Simulation summary

[PET-OMAD-S (machine-learned potential)] AlMgSi (P4/nmm): atomic volume = 17.8 Å^3/atom
[DFT-LDA] β1-trinickel silicide: average v_F = 1.686 10⁵ m/s
[GGA-PBE] CdO (Fm-3m), at 4 GPa: atomic volume = 13.1 Å^3/atom; vs experiment: CdO (Fm-3m) at ambient pressure: volume 12.95 Å³/atom (diffraction)
[GGA-PBEsol] BeCd2SeTe2 (I-4m2): calculated E_g = 0.92 eV